DFT results

| Formula | Symmetry | System | Method | Remark | Result | measured |
|---|---|---|---|---|---|---|
| hcp La | P63/mmc | started as hcp | DFT (r2SCAN) | - | density of states within about 0.2 eV of the Fermi level 1.911 states/eV per atom; mean Fermi velocity 3.551 10⁵ m/s | - |
| Ga7AlP8 | P-4m2 | +2.4% biaxial strain in the (001) plane | DFT-PBEsol | - | hole mass (harmonic mean over directions) 0.210 m_e; energy relative to the unstrained cell 9.567 meV/atom; mean in-plane stress, positive in tension 3.082 GPa | - |
| orthorhombic Ga5AlP6 | C222, No. 21 | biaxially strained by +2.4% in the (001) plane | DFT (r2SCAN) | - | calculated smallest direct gap 1.626 eV | - |
| rhombohedral ordered Hf0.75Zr0.25C | R-3m, No. 166 | uniaxial strain ∥ [0001]: -0.75% | DFT-PBE | - | lattice constant a 3.305 Å; lattice constant c 32.09 Å; density 11.07 g/cm³; mean distance to the nearest neighbour 2.327 Å; shortest distance from C to its first shell of neighbours 2.323 Å; longest distance from C to its first shell of neighbours 2.345 Å | - |
| wurtzite Si0.5Ge0.5 | P6_3mc, No. 186 | uniaxial strain ∥ [1-100]: -2% | DFT (r2SCAN) | without LO-TO splitting | top optical phonon 421 cm⁻¹ | Si0.5Ge0.5 (diamond-type random alloy, Fd-3m): highest zone-centre phonon = 490 cm⁻¹ (film, 300 K, Raman scattering) |
| monoclinic InCu7O4 | P2/m, No. 10 | uniaxial strain ∥ [001]: -3% | DFT-PBE | - | longest distance from In to its first shell of neighbours 2.462 Å; mean transverse strain 1.515 % | - |
| rhombohedral LaYGeI2 | R3m, No. 160 | - | PBE+D3(BJ) | - | lattice constant a 4.308 Å; lattice constant c 31.73 Å; density 5.413 g/cm³; mean distance to the nearest neighbour 3.056 Å; shortest distance from La to its first shell of neighbours 3.007 Å; longest distance from La to its first shell of neighbours 3.274 Å | - |
| trigonal MgGeNAs | P3m1, No. 156 | fixed MgGeNSb cell | DFT-PBEsol | - | calculated smallest direct gap 0.632 eV | - |
| tetragonal SrNi2As2 | I4/mmm, No. 139 | biaxially strained by +3% in the (001) plane | PET-MAD-S 1.6 (machine-learned potential) | - | volume 18.3 Å³ per atom | - |
| YScN2 | I41/amd | - | LAK | - | mean electron mass 0.25 electron masses | - |
| hexagonal Pt2Ge | P6_3/mmc, No. 194 | - | SCAN | doubtful: it includes the strain energy of another functional's geometry | energy of formation -0.25 eV per atom | - |
| monoclinic Bi3Ge | Cm, No. 8 | - | AM05 | - | volume 31.3 Å³ per atom | - |
| monoclinic WCrB8 | C2/m, No. 12 | biaxially strained by +2.4% in the (010) plane | PW91 | - | calculated band gap 0.00 eV | - |
| trigonal SnMoSe3Te | P3m1, No. 156 | - | r2SCAN+rVV10 | - | density of states within about 0.2 eV of the Fermi level 0.280 states/eV per atom | - |
| monoclinic ordered W0.75Mo0.25 | P2/m, No. 10 | - | EAM (force field) | - | volume 15.9 Å³ per atom | - |
| orthorhombic HfVSi4 | Amm2, No. 38 | P = 10 GPa | DFT (r2SCAN) | - | density of states within about 0.2 eV of the Fermi level 0.505 states/eV per atom | - |
| TiOF | R-3m | - | DFT-PBE | - | density of states within about 0.2 eV of the Fermi level 0.713 states/eV per atom; spin polarisation near the Fermi level 98.44 %; largest spin moment on one atom 0.812 μB | - |
| t-Te | - | biaxially strained by -1% in the (0001) plane | PBE+D3(BJ) | - | volume 31.6 Å³ per atom | unstrained Te (P3221): volume = 33.77 Å³/atom (diffraction) |
| AsPN2Br4 | Cm | on the lattice of AsPN2Cl4 | PBE+D3(BJ) | - | calculated band gap 1.82 eV | - |
| cubic CsI | Fm-3m, No. 225 | - | DFT (r2SCAN) | - | calculated smallest direct gap 4.458 eV | CsI (Pm-3m): optical gap = 5.88 eV (9 K, three-photon spectroscopy) |
| orthorhombic Al2TaNbO8 | Pnc2, No. 30 | biaxially strained by +0.75% in the (100) plane | DFT-PBEsol | - | hole mass (harmonic mean over directions) 1.443 m_e; energy relative to the unstrained cell 1.302 meV/atom; mean in-plane stress, positive in tension 3.059 GPa | - |
| hexagonal Ga2AlBi3 | P6_3mc, No. 186 | - | DFT (r2SCAN) | doubtful: it includes the strain energy of another functional's geometry | energy of formation 0.03 eV per atom | - |
| ordered WSe1.5S0.5 | - | ultrathin sheet | GFN1-xTB (tight binding) | - | lowest optical phonon at the zone centre (negative if imaginary) 90.17 cm⁻¹ | - |
| triclinic InGaAl2N4 | P1, No. 1 | - | PBE+D3(BJ) | doubtful: it includes the strain energy of another functional's geometry | energy relative to the Pmm2 order 0.730 meV/atom | - |